Simulation summary

Al8As7N (space group F-43m); r²SCAN; shear modulus μ 48 GPa; Young's modulus 121 GPa
Hf6In2N (space group No. 164), (10-10) face; r²SCAN; surface energy 1.58 J m-2
Si3Sr2 (space group No. 11); r²SCAN; theoretical band-gap energy 0.00 eV
Cd3S4Zn (space group No. 121); DD-RSH-CAM with spin-orbit coupling; theoretical difference between the lowest direct and fundamental band gaps (E_dir − E_g) in DD-RSH-CAM 0.00 eV
HfSiSe (space group P4/nmm); r2SCAN+rVV10; K_0 110 GPa
Hf3Te4 (space group No. 176); r2SCAN+rVV10; mass per unit volume 8.61 g/cc; energy relative to competing phases 13 meV per atom; crystal binding energy relative to isolated atoms 5.18 eV per atom; DOS(E_F) 0.31 per eV per atom
Mo3Nb3SiSn (space group No. 146), (10-11) face; the study of adsorption in BEEF-vdW (on RPBE's structures); Bayesian error estimate σ for the adsorption energy of hydrogen (BEEF-vdW) 0.06 eV
C3Ti2V2 (space group No. 12), Cl in dilute solid solution; r²SCAN; E_sol(Cl_C) 0.85 eV; heat of solution of chlorine on the carbon sublattice at the solubility limit 3.45 eV; misfit volume of substitutional chlorine on the carbon sublattice 9.2 Å³
SrNi4O8 (space group R-3m), (0001) surface, slab: large; the study of adsorption in HSE06+D4 (starting from r2SCAN's structures); energy of adsorption of H2O from the D4-corrected HSE06 hybrid functional -1.48 eV
Cu3Nb (space group No. 59); r²SCAN; net magnetization 0.00 μB per atom
GeTe4Zr (space group No. 36); r2SCAN+rVV10; mass per unit volume 6.23 g/cc; energy relative to competing phases -25 meV per atom; crystal binding energy relative to isolated atoms 3.94 eV per atom
LiPb3 (space group No. 139), (112) face; r²SCAN (remark: on (112), O next to Li, H to Li and Pb); r²SCAN co-adsorption energy of adjacent H2O fragments 0.20 eV
pyrochlore Hf2Nd2O7; HSE (remark: 4f levels left out); theoretical direct band gap 5.51 eV; theoretical fundamental gap including spin–orbit effects 5.42 eV; vs experiment: band gap = 5.0 eV (single crystal, ultraviolet absorption)
CaGa2Ni3 (space group No. 191); r2SCAN+rVV10; K_0 125 GPa
CaTi2N3 (space group Immm), (011) surface; r²SCAN; surface energy 1.49 J m-2
BeCdS2 (space group No. 33), (010) face; band alignment in G0W0 (on r2SCAN's bands); G₀W₀ ionisation potential (IP) 7.49 eV; E_vac − E_CBM (G0W0, most stable face) 3.42 eV
calcite-type GaBO3 (space group R-3c); r²SCAN; vertical energy gap from the conduction band edge to the next band up 2.26 eV; minimum energy spacing between the highest and second-highest valence bands near the band edge 0.00 eV; lowest hole effective mass in any crystal direction 2.09 m₀; maximum eigenvalue of the hole effective-mass tensor 3.39 m₀; depth of the highest opposite-spin valence state below the valence band maximum 0.00 eV; splitting between the top two valence bands at the VBM 0.00 eV
Nd5AlSe4 (space group I4/m); r2SCAN+rVV10; atomic volume 27.2 A^3/atom
Bi16Lu15O48Ta (space group No. 146); r²SCAN; atomic volume 15.2 A^3/atom
Ba5O2Sb2 (space group No. 62), (010) face; r²SCAN; surface energy 0.39 J m-2
Bi2Sr2Te5 (space group No. 164); HSE; theoretical direct band gap 1.00 eV
CaO4Y2 (space group No. 227); G0W0@r2SCAN (with r2SCAN's spin-orbit coupling added); theoretical minimum direct band gap (G0W0+SOC) 6.60 eV; theoretical minimum direct gap minus fundamental gap from G0W0 with spin-orbit coupling 0.09 eV
RbZnP (space group P63/mmc); r²SCAN; theoretical band-gap energy 1.10 eV
antiperovskite AlCSc3 (space group No. 221); r²SCAN; theoretical band-gap energy 0.00 eV